Crystal; Symmetry; Theory; Remark; Result; expt.
Fe1 Li1 O7 P2; C2; HSE; -; computed least direct gap 4.06 eV; Fe1 Li1 O7 P2 (P21): optical gap 2.58 eV (single crystal, absorption edge in optical transmission)
C18H20N4O6; P-1; HSE; -; "computed least direct gap 3.37 eV; computed band gap with spin-orbit coupling 3.38 eV"; -
Au1 Fr1 S3 Si1; C2/m; HSE; -; "computed least direct gap 3.26 eV; computed band gap with spin-orbit coupling 2.86 eV; computed least direct gap with spin-orbit coupling 3.15 eV"; -
C12H12N2O5SZn; P-1; HSE; -; "computed least direct gap 3.42 eV; computed band gap with spin-orbit coupling 3.36 eV"; -
C16H17ClO6; C2; HSE; -; "computed least direct gap 4.92 eV; computed band gap with spin-orbit coupling 4.89 eV"; -
Cu1 Nb1 O8 P2; P2_1/m; HSE; -; "computed least direct gap 1.30 eV; computed band gap with spin-orbit coupling 1.18 eV"; -
SrCaMnRuO6; P21; HSE; -; computed least direct gap 0.85 eV; -
Na2BaRuF8; P2/m; HSE; -; computed least direct gap 2.72 eV; -
Li3IrO4; C2/m; r²SCAN; -; "computed least direct gap 1.02 eV; computed band gap with spin-orbit coupling 0.71 eV"; -
As1 In1 S1 Se3; P1; HSE; -; "computed least direct gap 2.42 eV; computed band gap with spin-orbit coupling 1.92 eV"; -
sodium aluminum tin sulfide Na2Al2SnS6; C2/m; HSE; -; "computed least direct gap 2.85 eV; computed band gap with spin-orbit coupling 2.63 eV; computed least direct gap with spin-orbit coupling 2.85 eV"; -
Gd1 O8 P2 Tb1; I-4m2; HSE; 4f levels left out; computed least direct gap 7.82 eV; -
barium indium gallium oxide Ba3InGa2O8; C2/m; HSE; -; computed least direct gap 2.53 eV; -
Mo1 Ni1 O9 P2 Zn1; Pnma; HSE; -; computed least direct gap 2.01 eV; -
sodium iron sulfide NaFeS2; C2/m; HSE; -; computed least direct gap 2.65 eV; -
lanthanum bismuth telluride La3BiTe6; Cmc2_1; HSE; -; "computed least direct gap 1.11 eV; computed band gap with spin-orbit coupling 0.74 eV; computed least direct gap with spin-orbit coupling 0.86 eV"; -
N1 O1 Pa1; Pnma; HSE; -; "computed least direct gap 3.39 eV; computed band gap with spin-orbit coupling 3.13 eV; computed least direct gap with spin-orbit coupling 3.34 eV"; -
Al1 B2 La1 O6; R-3; GW (G0W0@r²SCAN); -; "computed least direct gap 8.34 eV; quasiparticle weight at valence top 0.80; quasiparticle weight at conduction bottom 0.84; computed band gap with spin-orbit coupling 8.20 eV; computed least direct gap with spin-orbit coupling 8.28 eV"; -
NaBaTiNbO6; F-43m; HSE; -; "computed least direct gap 3.05 eV; computed band gap with spin-orbit coupling 3.02 eV"; -
B1 Ba3 O3 P1; P6_3/mmc; HSE; -; "computed least direct gap 2.52 eV; computed band gap with spin-orbit coupling 2.27 eV"; -
As2 Si1; Pnma; HSE; -; "computed least direct gap 1.28 eV; computed band gap with spin-orbit coupling 1.13 eV"; -
cesium silver telluride CsAg5Te3; P4_2/mnm; HSE; -; computed least direct gap 0.52 eV; -
Li2TlInTe4; I-4; r²SCAN+rVV10; -; "computed least direct gap 1.31 eV; computed band gap with spin-orbit coupling 1.01 eV"; -
Ca2InTaO6; P21/c; HSE; -; "computed least direct gap 5.85 eV; computed band gap with spin-orbit coupling 5.62 eV; computed least direct gap with spin-orbit coupling 5.82 eV"; -
thallium manganese fluoride Tl2MnF4; I4/mmm; HSE; -; "computed least direct gap 3.53 eV; computed band gap with spin-orbit coupling 3.32 eV"; -
CaBiO3; R3; HSE; -; "computed least direct gap 3.02 eV; computed band gap with spin-orbit coupling 2.81 eV; computed least direct gap with spin-orbit coupling 3.01 eV"; -
zinc plutonium fluoride ZnPuF5; C2/c; r²SCAN+U; -; "computed least direct gap 2.14 eV; computed band gap with spin-orbit coupling 1.94 eV"; -
sodium barium copper sulfide NaBa2Cu3S5; C2/m; HSE; -; "computed least direct gap 2.07 eV; computed band gap with spin-orbit coupling 1.55 eV"; -
As1 Ca1 P1; C2; HSE; -; "computed least direct gap 1.25 eV; computed band gap with spin-orbit coupling 0.98 eV"; -
Ba3 F2 Mn2 O5; I4/mmm; HSE; -; computed least direct gap 1.66 eV; -
NiMn2O6; C2/m; HSE; -; computed least direct gap 2.92 eV; -
Cs2Np3O8(SeO3)2; P-1; HSE; -; computed least direct gap 3.41 eV; -